Co₂Mn₃Te₆ (space group #148) was studied in PBEsol+DMFT, where its computed bandgap equals 0.00 eV.

Within r2SCAN, neutral Cuᵢ in TlKCl₂ (space group #123) (vs. pure elements, 32 atoms/cell) is found to have a formation energy of 2.57 eV.

Within rVV10, PoHgSe₂ (space group #12) is found to have a lowest zone-center optical phonon frequency (negative if imaginary) of 45.37 1/cm.

Within r2SCAN, the SnHgCu₂S₄(110) surface (space group #31) (d_slab = 10.1 Å) is found to have an electron affinity χ of 4.40 eV.

HgNaPS₄ (space group #82) was studied in r2SCAN, where its hole eff. mass (directional harmonic avg.) equals 1.581 m_0.

Within PBEsol, TiMnSb (space group Pnma) is found to have a net spin moment of 0.67 μB per atom.

Within r²SCAN+rVV10, In(Ge) in Al₄CoSc₂Ge₂ (space group #139) (substituted fraction x = 1/8) is found to have a substitution energy of 1.01 eV.

the Ru₂EuAs₂(101) surface (space group #139) (d_slab = 3.9 Å) was studied in PET-OMat-S (machine-learned potential), where its specific surface energy equals 1.29 J m-2.

Within HSE06, RbCsBr₂F₂ (space group #107) is found to have an a-axis lattice constant of 4.221 Å and a lattice parameter c of 20.12 Å.

InAgAuY (space group #44) was studied in PBEsol, where its Debye temperature derived from elastic moduli equals 197.7 K.

TlCdSbCl6 (space group P312) was studied in PET-OMat-S (machine-learned potential), where its elastic stiffness constant C44 equals 4.79 GPa, its ν (Hill average) equals 0.358, its polycrystalline longitudinal elastic wave velocity vl equals 2.417 km s⁻¹, its vt (polycrystal) equals 1.138 km s⁻¹ and its Debye temperature derived from elastic moduli equals 118.6 K.

SnGe₄Te₅ (space group #8) was studied in PET-OMat-S (machine-learned potential), where its lowest zone-center optical phonon frequency (negative if imaginary) equals 38.17 1/cm.

Zn(Hg) in HgSr₂O₂Br₂ (space group #12) (substituted fraction x = 1/4) was studied in PBEsol, where its substitution energy equals -1.36 eV.

N(O) in Pb₃Zr₅O (space group #193) (substituted fraction x = 1/4) was studied in PBEsol, where its a-axis lattice constant equals 8.486 Å, its lattice parameter c equals 5.780 Å, its mean distance between the dopant and its 6 nearest neighbours equals 2.327 Å and its relative change in volume per atom equals 0.175 %.

Ta2O5 (space group Pmmn) was studied in HSEsol, where its computed largest gap near EF equals 3.730 eV and its computed HOMO-LUMO gap equals 3.730 eV. In experiments on Ta2O5 (phase not stated), the band gap is 4.2 eV (300 K).

Within LDA, neutral Cu(Co) in Ni₂Co₃CuS₈ (space group #160) (28-site supercell) is found to have an electronic DOS in a window of about ±0.4 eV centered on the Fermi energy of 0.591 states/eV per atom.

Ge(As) in Al₂InAs₂Sb (space group #119) (substituted fraction x = 1/10) was studied in r2SCAN (remark: doubtful), where its substitution energy equals 1.61 eV.

Within r²SCAN+rVV10, Ba2LaRuO6 (space group P-1) (remark: not the ground state) is found to have a highest spin magnetic moment among all atomic sites of 1.812 μB. Experiment gives it an ordered moment of 1.96 μB (powder, for Ru, neutron diffraction).

Within MACE-MPA-0 (machine-learned potential), Ni₇Pd₅ (space group #12) is found to have a shear modulus (VRH average) of 64.72 GPa, a polycrystalline Young's modulus (Hill) of 173.2 GPa, a ν (Hill average) of 0.338, a polycrystalline longitudinal elastic wave velocity vl of 5.123 km s⁻¹, a vt (polycrystal) of 2.535 km s⁻¹ and a Debye temperature derived from elastic moduli of 360.7 K.

Zr₂N₂O (space group #139) was studied in r²SCAN+D3(BJ)-ATM (remark: doubtful), where its hole eff. mass (directional harmonic avg.) equals 0.754 m_0.

A two-dimensional (2D) nanosheet of MnAsSe₄ (space group #12) (2 monolayers) was studied in PBEsol+DMFT, where its long-time d-shell moment in the paramagnet (maximum over sites) equals 2.882 μB and its max. d-shell μ_inst equals 3.180 μB.

A film with its surfaces parallel to the (100) planes of Al₃Ag₄ (approx. thickness: 11 Å, orientation: {211} (parent cubic basis), substitution: Li for outermost Ag) was studied in LDA, where its electronic DOS in a window of about ±0.2 eV centered on the Fermi energy equals 0.297 states/eV per atom.

The (100) surface of Cd5S4Se (space group I-4) (9.3 Å film) was studied in HISS+SOC (remark: doubtful: it includes the strain energy of another functional's geometry), where its specific surface energy equals 0.82 J m-2.

Within r²SCAN+SOC, Co₃Mn (space group #166) is found to have an electronic DOS in a window of about ±0.4 eV centered on the Fermi energy of 1.095 states/eV per atom and a magnitude of the largest atomic orbital magnetic moment of 0.073 μB.